Computed values

We ran r2SCAN0 on AgCd2GaS4 (No. 31) and found that its calculated direct gap Eg^dir is 3.22 eV. When it is measured, the band gap is 2.28 eV (single crystal, 297 K, optical absorption edge).
When SrHI3O9 (No. 14) (structure from r2SCAN relaxation) is calculated with r2SCANh, the calculated direct gap Eg^dir is 4.45 eV.
When pyrite-type platinum diarsenide is calculated with B3LYP, the calculated direct gap Eg^dir is 1.33 eV.
We ran DFT (LDA) on CsCl-type CsBr (Pm-3m) and found that its calculated direct gap Eg^dir is 4.53 eV. Experimentally, CsBr (Pm-3m) has a band gap of 7.3 eV (CsCl type, mostly low-temperature values).
When claudetite (As2O3) (P21/c) (on the r2SCAN+rVV10 structure) is calculated with DD-r2SCANH with spin-orbit coupling, the calculated direct gap Eg^dir is 6.30 eV. When it is measured, the band gap is 4.0 eV (monoclinic).
We ran DD-r2SCANH with spin-orbit coupling on antifluorite potassium telluride (r2SCAN+rVV10 optimized structure) and found that its calculated direct gap Eg^dir is 3.95 eV.
We ran LAK on iridium(III) sulfide (Ir2S3) (No. 60) and found that its calculated direct gap Eg^dir is 1.30 eV.
We ran hybrid DFT (HSE06) on orthorhombic SiP (Cmc21) and found that its calculated direct gap Eg^dir is 2.47 eV. Experiment gives it a band gap of 1.71 eV.
When BaFeSi4O10 (No. 130) is calculated with revPBE, the calculated direct gap Eg^dir is 1.28 eV.
When Rb2Zn3(SeO3)4 (No. 14) is calculated with r2SCAN0, the calculated direct gap Eg^dir is 6.77 eV.
When ZnBr2 (I41/acd) is calculated with r2SCANh, the calculated direct gap Eg^dir is 4.69 eV.
When BiTeI (P3m1) is calculated with r2SCAN+D3, the calculated direct gap Eg^dir is 1.53 eV. Measurements on BiTeI (P-3m1) find a band gap of 0.38 eV.
We ran r2SCAN+D3 on CsGdHgSe3 (No. 63) and found that its calculated direct gap Eg^dir is 1.89 eV. In the lab, it shows a band gap of 2.53 eV (orthorhombic, single crystal, (001) face).
We ran r2SCANh on pseudobrookite magnesium dititanate (structure from r2SCAN relaxation) and found that its calculated direct gap Eg^dir is 4.20 eV. Measurements on it find a band gap of 3.6 eV (298 K).
We ran r2SCANh on mercurous fluoride (HgF) (No. 139) and found that its calculated direct gap Eg^dir is 3.65 eV.
When BaHgSe2 (No. 26) (r2SCAN+rVV10 optimized structure) is calculated with G0W0@r2SCAN, the calculated direct gap Eg^dir is 1.91 eV. When it is measured, the band gap is 1.56 eV (optical diffuse reflectance spectroscopy).